First-principles data

Within DFT (r2SCAN), Mo3C2 in P63/mmc is found to have a density of 8.500 g/cm³, a mean distance to the nearest neighbour of 2.103 Å, a lattice constant a of 3.095 Å, a lattice constant c of 14.69 Å and a mean distance from the Mo site to its first shell of neighbours of 2.149 Å. As measured, it has a = 3.01 Å (η, hexagonal). Mg₂Mn₃AlS₈ in R-3m was studied in DFT-PBEsol, where its density equals 3.371 g/cm³, its mean distance to the nearest neighbour equals 2.346 Å, its lattice constant a equals 6.964 Å, its lattice constant c equals 17.48 Å and its mean distance from the S site to its 4 nearest neighbours equals 2.362 Å. Within DFT-PBEsol, osmium sesquisilicide in P-4c2 is found to have a density of 11.04 g/cm³, a mean distance to the nearest neighbour of 2.343 Å, a lattice constant a of 5.611 Å, a lattice constant c of 8.880 Å and a mean distance from the Os site to its first shell of neighbours of 2.625 Å. Experimentally, Os2Si3 (P-4c2) has a = 5.576, c = 8.846 Å (diffraction). Experimentally, Os2Si3 (orthorhombic Ru2Ge3 type, Pbcn) has a density of 11.15 g/cm³ (X-ray density). ordered WS₀.₅Se₁.₅ in P3m1 was studied in PBE+D3(BJ), where its density equals 9.171 g/cm³, its mean distance to the nearest neighbour equals 2.494 Å, its lattice constant a equals 3.247 Å, its lattice constant c equals 25.24 Å and its mean distance from the W site to its 6 nearest neighbours equals 2.504 Å. Within DFT-PBEsol, YAl₇N₈ in Cmmm is found to have a density of 4.431 g/cm³, a mean distance to the nearest neighbour of 2.009 Å, a lattice constant a of 5.915 Å, a lattice constant b of 8.313 Å, a lattice constant c of 5.942 Å and a mean distance from the Al site to its 6 nearest neighbours of 2.073 Å. ordered Ta₀.₅Nb₀.₅S₂ in P-6m2 was studied in PBE+D3(BJ), where its density equals 5.910 g/cm³, its mean distance to the nearest neighbour equals 2.466 Å, its lattice constant a equals 3.301 Å, its lattice constant c equals 11.97 Å and its mean distance from the Nb site to its 6 nearest neighbours equals 2.466 Å. Within DFT-PBE, Zr₂Nb₃N₅ in R-3m is found to have a density of 7.809 g/cm³, a mean distance to the nearest neighbour of 2.236 Å, a lattice constant a of 3.180 Å, a lattice constant c of 38.69 Å and a mean distance from the Zr site to its 6 nearest neighbours of 2.266 Å. aluminum orthovanadate in P-42₁m was studied in DFT-PBEsol, where its density equals 4.100 g/cm³, its mean distance to the nearest neighbour equals 1.804 Å, its lattice constant a equals 4.526 Å, its lattice constant c equals 5.612 Å and its mean distance from the Al site to its 4 nearest neighbours equals 1.806 Å.